{"formula": "orthorhombic Pb5S3Se2", "sg": "Immm", "xc": "PET-MAD-S 1.6 (machine-learned potential)", "remark": "without LO-TO splitting", "highest-frequency Γ mode without LO–TO splitting [cm^-1]": 209}
{"formula": "cubic BaZrIrAl", "sg": "F-43m", "xc": "GGA-PBEsol", "remark": "without LO-TO splitting", "highest-frequency Γ mode without LO–TO splitting [cm^-1]": 234}
{"formula": "tetragonal CoNi2Ge", "sg": "P4/mmm", "xc": "GGA-PBEsol", "remark": "without LO-TO splitting", "highest-frequency Γ mode without LO–TO splitting [cm^-1]": 302}
{"formula": "orthorhombic Fe4Co3MnB4", "sg": "Amm2", "xc": "PET-OMat-S (machine-learned potential)", "remark": "without LO-TO splitting", "highest-frequency Γ mode without LO–TO splitting [cm^-1]": 549}
{"formula": "orthorhombic Au6Pd2Sn3Sb", "sg": "Pmm2", "xc": "MACE-MPA-0 (machine-learned potential)", "remark": "without LO-TO splitting", "highest-frequency Γ mode without LO–TO splitting [cm^-1]": 159}
{"formula": "hexagonal Al2TeSe", "sg": "P63mc", "xc": "r2SCAN+D3(BJ)", "remark": "without LO-TO splitting", "highest-frequency Γ mode without LO–TO splitting [cm^-1]": 451}
{"formula": "rhombohedral Ta2Zn2C", "sg": "R-3m", "xc": "SevenNet-l3i5 (machine-learned potential)", "remark": "without LO-TO splitting", "highest-frequency Γ mode without LO–TO splitting [cm^-1]": 575}
{"formula": "monoclinic Rb2Al2As2O", "sg": "C2/m", "xc": "MACE-MPA-0 (machine-learned potential)", "remark": "without LO-TO splitting", "highest-frequency Γ mode without LO–TO splitting [cm^-1]": 816}
{"formula": "galena (lead(II) sulfide)", "sg": "Fm-3m", "case": "-0.5% biaxial strain in the (110) plane", "xc": "GGA-PBEsol", "remark": "without LO-TO splitting", "highest-frequency Γ mode without LO–TO splitting [cm^-1]": 81, "experiment": "unstrained PbS (Fm-3m): highest zone-centre phonon 65 cm⁻¹ (at 300 K)"}
{"formula": "cubic Mg6Si2NF", "sg": "Fm-3m", "xc": "PET-MAD-S 1.6 (machine-learned potential)", "remark": "without LO-TO splitting", "highest-frequency Γ mode without LO–TO splitting [cm^-1]": 604}
{"formula": "tetragonal Y2InGa2Sb5", "sg": "I4mm", "xc": "MACE-MPA-0 (machine-learned potential)", "remark": "without LO-TO splitting", "highest-frequency Γ mode without LO–TO splitting [cm^-1]": 171}
{"formula": "triclinic Ni4Al5", "sg": "P-1", "xc": "MACE-MPA-0 (machine-learned potential)", "remark": "without LO-TO splitting", "highest-frequency Γ mode without LO–TO splitting [cm^-1]": 416}
{"formula": "tetragonal MgIn2GeN4", "sg": "I-42m", "xc": "GGA-PBEsol", "remark": "without LO-TO splitting", "highest-frequency Γ mode without LO–TO splitting [cm^-1]": 677}
{"formula": "AlB2-type chromium diboride", "case": "+1.5% biaxial strain in the (0001) plane", "xc": "GGA-PBEsol", "remark": "without LO-TO splitting", "highest-frequency Γ mode without LO–TO splitting [cm^-1]": 899}
{"formula": "trigonal InGaAs2", "sg": "P3m1", "xc": "PET-OMat-S (machine-learned potential)", "remark": "without LO-TO splitting", "highest-frequency Γ mode without LO–TO splitting [cm^-1]": 229}
{"formula": "In3Ga2N5", "sg": "I-4m2", "xc": "SevenNet-l3i5 (machine-learned potential)", "remark": "without LO-TO splitting", "highest-frequency Γ mode without LO–TO splitting [cm^-1]": 589}